Calculated properties

GaN was studied in DFT (PBEsol) (remark: without LO-TO splitting), where its highest optical phonon frequency at Γ equals 681 cm⁻¹. In the lab, it shows a highest zone-centre phonon of 692 cm⁻¹ (300 K, inelastic x-ray scattering).

Within AM05, PdAuSn8 (space group C222) ((001) in-plane biaxial strain of +2%) (remark: doubtful: the k-mesh, or the interpolation on it, may be too coarse) is found to have a DOS near EF (about ±0.2 eV) of 0.431 states/eV per atom.

MgPb (space group Pmma) was studied in revPBE, where its ⟨vF⟩ equals 10.77 10⁵ m/s.

SiGe5N8 (space group I-4) (+1.5% biaxial strain in the (001) plane, other dimensions held) was studied in DFT (PBEsol), where its average nearest-neighbor distance ⟨dNN⟩ equals 1.829 Å, its minimum distance from Ge to its nearest neighbors equals 1.857 Å and its longest Ge bond length in the first coordination shell equals 1.891 Å.

A sheet of Ge2S3Se was studied in DFT (PBEsol) (remark: doubtful), where its CBM depth below vacuum equals 5.7 eV.

YInB2N4 (space group Cm) was studied in MACE-MPA-0 (machine-learned potential) (remark: without LO-TO splitting), where its highest optical phonon frequency at Γ equals 1222 cm⁻¹.

Within DFT (PBE), a sheet of MoReS4 is found to have an E_vac − EF of 4.5 eV.

berlinite AlPO4 (space group P3121) was studied in DFT-LDA, where its conduction-band effective mass equals 0.52 m0.

BiInN2 (space group P4/mmm) was studied in DFT (PBE), where its calculated density equals 9.543 g/cc, its average nearest-neighbor distance ⟨dNN⟩ equals 2.474 Å, its a equals 3.517 Å, its unit-cell edge length c equals 4.948 Å and its ⟨d⟩ from the Bi site to its 6 NNs equals 2.483 Å.

A sheet of WMoS4 (-1% uniaxial strain along a shortest lattice vector) was studied in DFT (PBEsol), where its CBM depth below vacuum equals 4.0 eV.

PbSnO2 (space group I-4m2) was studied in r2SCAN+D3(BJ) (remark: doubtful: it includes the strain energy of another functional's geometry), where its formation energy equals -1.4 eV/atom.

Ni2Cu3Al3 (space group P-6m2) was studied in DFT (PBEsol) (remark: doubtful: it includes the strain energy of another functional's geometry), where its formation energy equals -0.3 eV/atom.

CaCd4La (space group F-43m) (at the lattice parameters of BaCd4La) was studied in DFT (PBEsol), where its average nearest-neighbor distance ⟨dNN⟩ equals 3.215 Å and its ⟨d⟩ from the Ca site to its 16 NNs equals 3.614 Å.

Ag4CuNiSn2 (space group P-4m2) was studied in DFT-LDA, where its total DOS at the Fermi energy equals 0.373 states/eV per atom.

cubic BaZrO3 (space group Pm-3m) (+1% uniaxial strain along [111], other dimensions held) was studied in DFT (PBE), where its strain energy per atom equals 1.077 meV/atom and its stress along the uniaxial loading direction (positive for tension) equals 2.566 GPa.

Within SevenNet-0 (machine-learned potential), cinnabar CdTe (space group P3121) (on the lattice of HgTe) (remark: doubtful) is found to have a VRH shear modulus G of 11.34 GPa, an aggregate Young's modulus Y (VRH) of 30.75 GPa, a C11 of 49.07 GPa, a C12 of 23.81 GPa, a C13 of 29.39 GPa and a C33 of 61.81 GPa. In the lab, unstrained CdTe (F-43m) shows a shear modulus of 13.9 GPa (polycrystal). In the lab, unstrained CdTe (zincblende, F-43m) shows a Young's modulus of 37 GPa.

ordered Hf0.5Zr0.5MoO4 (space group C222) was studied in HSEsol, where its total magnetic moment per atom equals 0.3 μB per atom.

ordered Hg0.5Zn0.5S (space group P3m1) was studied in r2SCAN meta-GGA (remark: doubtful: the gap is so narrow that the bands may be inverted), where its conduction-band effective mass equals 0.09 m0.

Within PW91, CaCuOTe (space group Pmmm) is found to have a DOS near EF (about ±0.2 eV) of 0.414 states/eV per atom and a ⟨vF⟩ of 4.080 10⁵ m/s.

Within PBE+D3(BJ), WMoS2Se2 (space group Cm) is found to have a total (electronic + ionic) dielectric constant of 14.

B6N5As (space group Cm) was studied in r2SCAN meta-GGA (remark: doubtful), where its hole effective mass (harmonic mean over directions) equals 0.300 m0.

A 2D sheet of BiSbSeTe2 (uniaxially strained in-plane by +1.6%, normal to a shortest lattice vector) was studied in DFT (PBE), where its average nearest-neighbor distance ⟨dNN⟩ equals 3.040 Å, its z_max − z_min of the atomic positions equals 7.148 Å, its minimum distance from Bi to its nearest neighbors equals 3.059 Å, its longest Bi bond length in the first coordination shell equals 3.127 Å and its resulting in-plane strain in the transverse direction equals -0.354 %.

Hf3ZrO8 (space group Amm2) (+2% uniaxial strain along [001], other dimensions held) was studied in DFT (PBEsol), where its computed band gap equals 4.5 eV.

Within PET-OMat-S (machine-learned potential), cubic ZrN (ε_[111] = +3%, uniaxial) is found to have an atomic volume of 12 Å³/atom. As measured, unstrained ZrN (Fm-3m) has a volume of 11.99 Å³/atom (diffraction).

Within SevenNet-0 (machine-learned potential), Ni4MnGe3 (space group I4/mmm) is found to have a C11 of 120.7 GPa, a C12 of 166.7 GPa, a C13 of 142.3 GPa, a C33 of 210.5 GPa and a C44 of 41.18 GPa.

Within DFT-LDA, MgAl (space group P2/m) (ε_[001] = +1%, uniaxial) is found to have a DOS near EF (about ±0.2 eV) of 0.455 states/eV per atom and a stress along the uniaxial loading direction (positive for tension) of 0.525 GPa.

CrNbF6 (space group I4/mmm) ((001) plane strained biaxially by +4.5%, remaining dimensions unchanged) was studied in r2SCAN meta-GGA, where its average nearest-neighbor distance ⟨dNN⟩ equals 2.020 Å, its minimum distance from Nb to its nearest neighbors equals 1.912 Å and its longest Nb bond length in the first coordination shell equals 2.082 Å.

Within PET-OMat-S (machine-learned potential), YTaP2Cl2 (space group R-3m) is found to have an atomic volume of 22 Å³/atom.

ordered Zr0.5Ti0.5H (space group Pmmm) was studied in RPBE, where its atomic volume equals 12 Å³/atom.

TiPtNi (space group Imm2) was studied in DFT (PBEsol), where its formation energy equals -0.7 eV/atom.

ZnSnO3 (space group Pnma) (at the lattice parameters of CdSnO3) was studied in DFT (PBE), where its computed band gap equals 0.7 eV. When ZnSnO3 (phase not stated) is measured, the band gap is 3.5 eV (1e+20 carriers per cm³).

Within MACE-MPA-0 (machine-learned potential), Zn2PI (space group R-3m) is found to have a lowest optical phonon frequency at Γ (imaginary shown as negative) of -53.37 cm⁻¹.